First-principles data

At the MACE-MPA-0 (machine-learned potential) level, a neutral Cu-on-Hf antisite (CuHf) (8-fold site) in tetragonal Cu3Hf5 (P4/mmm) (32-atom cell, Hf-rich) shows a formation energy of 0.87 eV.
At the vdW-DF-cx level, Mg at the Cu position (MgCu) in orthorhombic HgCu2GeS2Te2 (Fmm2) (1 in 8) shows a density of states within about 0.4 eV of the Fermi level of 0.155 states/eV per atom.
At the r2SCAN level, a neutral native Au interstitial (Au_i) in hexagonal Al3Au2Y (P6/mmm) (54-atom cell) shows a largest shift of a host atom of 0.620 Å.
According to SOGGA, hexagonal CoPdGe (P-62m) (remark: not the ground state) has a density of states within about 0.4 eV of the Fermi level of 1.061 states/eV per atom, a spin polarisation near the Fermi level of -68.78 % and a largest spin moment on one atom of 1.147 μB.
According to r2SCAN, the (100) surface of orthorhombic CuCo7 (Imm2) (6.1 Å film) has a mean distance to the nearest neighbour of 2.383 Å, a distance between the film's outermost nuclei of 4.994 Å and a shortest distance between two atoms of 2.358 Å.
At the r2SCAN+D3(BJ) level, a neutral native La interstitial (La_i) in trigonal La2H2Cl3I (P3m1) (32-atom cell) (remark: doubtful: the cells may differ in a second way, such as a distortion that only some of them made, so their differences needn't come from the stated change) shows a largest shift of a host atom of 1.478 Å.
According to HISS, a neutral interstitial N atom (N_i) in cubic InNi4Y (F-43m) (24-atom cell) has a density of states within about 0.4 eV of the Fermi level of 0.425 states/eV per atom.
At the PBEsol level, F at the O position (F_O) (4-fold site) in monoclinic V2Mg2O7 (C2/m) (1 in 21) shows a net spin moment of the cell of 1 μB and a largest spin moment on one atom of 0.485 μB.
According to r2SCAN, V substituting for Zr in ZrNiCu4 (F-43m) (25% V) has a lattice constant a of 6.729 Å, a mean distance from the doped site to its 16 nearest neighbours of 2.766 Å and a change in volume per atom of -2.067 %.
According to optPBE-vdW, the (311) surface of NiSi2 (Fm-3m) (19.5 Å film) has a work function of 5.02 eV. In experiments on NiSi2 (Fm-3m), the work function is 5.03 eV.
At the r2SCAN level, the (100) surface of tetragonal NbTiHf2N4 (I-4m2) (11.0 Å film) shows a density of states within about 0.2 eV of the Fermi level of 0.386 states/eV per atom.
According to LDA, the (010) surface of Ga5PSb4 (Imm2) (10.6 Å film) has an electron affinity of 4.34 eV.
According to PBE0, monoclinic ordered AlTe0.25Se0.25S0.5 (Cm) has a median energy of the optical transitions of 6.756 eV.
At the mBEEF level, monoclinic CoZrHfAs (P2_1/m) (remark: doubtful: it includes the strain energy of another functional's geometry) shows a formation energy of -0.83 eV/atom.
At the HSE12 level, Zr substituting for K in KNbO3 (Pm) (1 in 6) shows a calculated widest gap near the Fermi level of 3.835 eV and a calculated gap between filled and empty levels of 0.000 eV.
According to r2SCAN, the (100) surface of ZrRhCuSi2 (I-4m2) (5.6 Å film) has a surface energy of 2.25 J/m2.
At the PET-OMat-S (machine-learned potential) level, a neutral Bi vacancy (VBi) (site 2 of 3) in orthorhombic Bi3TlCs4 (Pmm2) (32-atom cell, from the pure elements) shows a formation energy of 1.08 eV.
At the HSE06 level, the (100) surface of ZrCu2Si2 (I4/mmm) (11.2 Å film) shows a calculated band gap of 0.00 eV.
According to r2SCAN+rVV10, V substituting for Mo in Ta3Mo2 (I4/mmm) (1 in 10) has a density of states within about 0.4 eV of the Fermi level of 0.903 states/eV per atom.
According to r2SCAN, tetragonal NiPtRhW (I-4m2) has a density of states within about 0.4 eV of the Fermi level of 0.688 states/eV per atom.
According to PBEsol, the (100) surface of tetragonal IrNbSr (P4/nmm) (11.3 Å film) has a density of states within about 0.2 eV of the Fermi level of 1.045 states/eV per atom.
At the optB88-vdW level, a neutral Se-on-S antisite (site 3 of 9) in a sheet of HfSn4S9Se (30-atom cell) shows an ionization energy of 6.39 eV.
At the LDA level, a neutral Te vacancy (VTe) in tetragonal ordered HgS0.25Se0.25Te0.5 (I-42m) (32-atom cell, from the pure elements) (remark: doubtful: it includes the strain energy of another functional's geometry) shows a formation energy of 3.10 eV.
At the PET-MAD-S 1.6 (machine-learned potential) level, the (010) surface of SnGeSeTe (R3m) (4.2 Å film) shows a surface energy of 0.22 J/m2.
At the TM level, Ag at the Zn position (AgZn) in monoclinic ZnNaRbS2 (C2/c) (1 in 6) shows a net spin moment of the cell of 1.003 μB and a largest spin moment on one atom of 0.200 μB.
At the r2SCAN level, cubic GaFeMn2 (Fm-3m) shows a net magnetic moment of 1.92 μB/atom. When GaFeMn2 (tetragonal Heusler (D0_22-type), I4/mmm) is measured, the saturation moment per atom is 0.1775 μB (5 K, magnetometry).
According to PET-OMAD-S (machine-learned potential), tetragonal GaV2Ta (P4/mmm) has a formation energy of -0.15 eV/atom.
According to r2SCAN, a neutral Hf-on-Ni antisite (HfNi) in cubic ordered Hf0.5Zr0.5Ni2 (F-43m) (24-atom cell) has a density of states within about 0.4 eV of the Fermi level of 0.808 states/eV per atom.
At the PBEsol+SOC level, TmPt3 (Pm-3m) shows a density of states within about 0.2 eV of the Fermi level of 2.847 states/eV per atom, a largest spin moment on one atom of 1.484 μB and a largest orbital moment on one atom, in size of 2.673 μB.
At the r2SCAN+SOC level, the (010) surface of monoclinic MoTa (C2/m) (9.0 Å film) (remark: doubtful: it includes the strain energy of another functional's geometry) shows a surface energy of 2.89 J/m2.
At the PBEsol level, the (11-20) surface of trigonal Sc2YS3 (P-3m1) (7.4 Å film) shows a density of states within about 0.2 eV of the Fermi level of 0.525 states/eV per atom.
At the r2SCAN level, In at the Zn position (InZn) (9-fold site) in hexagonal Zn3Pt2Ge2 (P6_3/mmc) (1 in 18) shows a substitution energy of 0.88 eV.